DFT results

MS-B86bl predicts that TaTi₃Sb₂P₂ (space group P3m1, trigonal) has a formation energy of -0.79 eV per atom.

PBEsol gives Ta₂WSi₆ (space group C222, orthorhombic) a density of states within about 0.2 eV of the Fermi level of 0.295 states/eV per atom.

r2SCAN+rVV10 predicts that Hf2ZrSe4Te2 (space group P3m1) (remark: without LO-TO splitting) has a highest zone-center phonon of 251 cm⁻¹.

MACE-MPA-0 (machine-learned potential) gives cubic SrFeO₃ ([001] axis strained uniaxially by +4.5%) an energy relative to the unstrained cell of 12.32 meV/atom and a uniaxial stress, positive in tension of 6.985 GPa.

BEEF-vdW gives LiGeP (space group R3m, rhombohedral) an elastic constant C11 of 86.59 GPa, an elastic constant C12 of 18.61 GPa, an elastic constant C13 of 6.81 GPa, an elastic constant C33 of 122.8 GPa and an elastic constant C44 of -157.2 GPa.

r2SCAN+SOC gives OsPdSb (space group F4̄3m, cubic) a density of states within about 0.2 eV of the Fermi level of 0.530 states/eV per atom and a mean Fermi velocity of 5.903 10⁵ m/s.

PET-MAD-S 1.6 (machine-learned potential) predicts that RhPdZnAl (space group P4mm) (+1.5% uniaxial strain along [110]) has an energy relative to the unstrained cell of 1.849 meV/atom and a uniaxial stress, positive in tension of 2.994 GPa.

r2SCAN+D3(BJ) gives NaAg₂ScCl₆ (space group R3̄, rhombohedral) ([11̄00] axis strained uniaxially by +1%) a mean electronic relative permittivity of 3.435 and a long-wavelength refractive index (mean over directions) of 1.853.

r²SCAN gives Zn₅Se₂Te₃ (space group R3m, rhombohedral) a computed band gap of 1.07 eV.

r²SCAN gives La₂ZnHgHf₂As₆ (space group Pm, monoclinic) a density of 7.971 g/cm³, a mean distance to the nearest neighbour of 2.678 Å, a lattice constant a of 8.012 Å, a lattice constant b of 4.005 Å, a lattice constant c of 9.073 Å and a β of the conventional cell of 105.0 °.

PBEsol gives Cs₂NaAsBrCl₅ (space group I4mm, tetragonal) a shear modulus (Hill average) of 11.90 GPa, a Young's modulus (Hill average) of 30.20 GPa, a highest zone-centre vibration of the computed cell of 266.8 cm⁻¹, an energy of mixing from Cs2NaAsBr6 and Cs2NaAsCl6 in the Fm-3m structure of 2.778 meV/atom, a Poisson's ratio (Hill average) of 0.269 and a longitudinal speed of sound in a polycrystal of 3.261 km/s.

r²SCAN gives WMoIrPt (space group Pmmm, orthorhombic) a density of states within about 0.2 eV of the Fermi level of 0.546 states/eV per atom, a mean Fermi velocity of 5.183 10⁵ m/s, a shear modulus (Hill average) of 187.3 GPa, a Young's modulus (Hill average) of 472.4 GPa, a Poisson's ratio (Hill average) of 0.261 and a longitudinal speed of sound in a polycrystal of 5.611 km/s.

PBEsol gives Sc₂CF₂ (space group P3̄m1, trigonal) (remark: without LO-TO splitting) a highest zone-center phonon of 667 cm⁻¹.

PBEsol predicts that Sc2ZnAl (space group Fm-3m) has an electron-phonon coupling constant λ of 0.190 and an electrons' mean free path at 300 K of 7.680 nm.

BEEF-vdW gives TaV3C4 (space group Pm-3m) a formation energy of -0.47 eV per atom.

r²SCAN gives Rb₂Se (space group Fdd2, orthorhombic) a mean electronic relative permittivity of 3.331 and a long-wavelength refractive index (mean over directions) of 1.825.

LDA gives Rb₂AgRhH₆ (space group P3̄m1, trigonal) (biaxially strained by -4.5% in the (0001) plane, cell otherwise fixed) an energy relative to the unstrained cell of 11.49 meV/atom and a mean in-plane stress, positive in tension of -2.943 GPa.

rSCAN predicts that Pb₃HgS₃Te (space group Pmm2, orthorhombic) has a computed band gap of 0.00 eV.

PBEsol predicts that L10 VPt (biaxially strained by +3% in the (100) plane) has a volume of 14.5 Å³ per atom. Experiment gives unstrained VPt (P4/mmm) a volume of 14.08 Å³/atom (diffraction).

HSE06+D3(BJ) gives V₂MoWO₁₀ (space group P4̄, tetragonal) (remark: not the ground state) a volume of 13.1 Å³ per atom.

PET-OMat-S (machine-learned potential) predicts that SnPbGe2Si8 (space group P1) (+1.2% biaxial strain in the (010) plane) has a volume of 23.8 Å³ per atom.

r²SCAN predicts that TaNbMn₂ (space group P4/mmm, tetragonal) has a density of states within about 0.2 eV of the Fermi level of 0.271 states/eV per atom and a mean Fermi velocity of 5.210 10⁵ m/s.

r2SCAN+rVV10 predicts that FeB-type MnB (space group Pnma, orthorhombic) has a magnetic moment of 1.04 μB per atom. In the lab, it shows a saturation moment per atom of 0.96 μB.

r²SCAN predicts that In2Al3N5 (space group R3m) (remark: doubtful) has a lattice thermal conductivity along the c axis at 300 K of 35.72 W/(m K).

HSE06 gives Ca2MgNAs (space group P4/mmm) a formation energy of -1.05 eV per atom.

LDA gives BaPbIn₂N₂ (space group Imma, orthorhombic) a density of states within about 0.4 eV of the Fermi level of 0.299 states/eV per atom.

HSE06 gives TlPF₆ (space group R3̄m, rhombohedral) a computed band gap of 7.33 eV.

PBEsol gives SrCaO₂ (space group P4/nmm, tetragonal) (superlattice, 4/4 stacking) a formation energy of -2.92 eV per atom.

HSE06 predicts that TaNb₂CN₂ (space group Amm2, orthorhombic) has a density of states within about 0.2 eV of the Fermi level of 0.380 states/eV per atom.

r²SCAN gives AgInZrSe₃ (space group P2₁/m, monoclinic) a lattice constant a of 8.601 Å, a lattice constant b of 3.943 Å, a lattice constant c of 9.498 Å, a density of 5.949 g/cm³, a mean distance to the nearest neighbour of 2.745 Å and a β of the conventional cell of 107.3 °.

HSE06 predicts that L12 TiAl3 (space group Pm-3m) (remark: without LO-TO splitting) has a highest zone-center phonon of 354 cm⁻¹.

r2SCAN+SOC gives WC-type ZrS (biaxially strained by +2% in the (101̄0) plane) a computed band gap of 0.00 eV. Experimentally, unstrained ZrS (NaCl type, Fm-3m) has a band gap of 0 eV (a metal, no gap).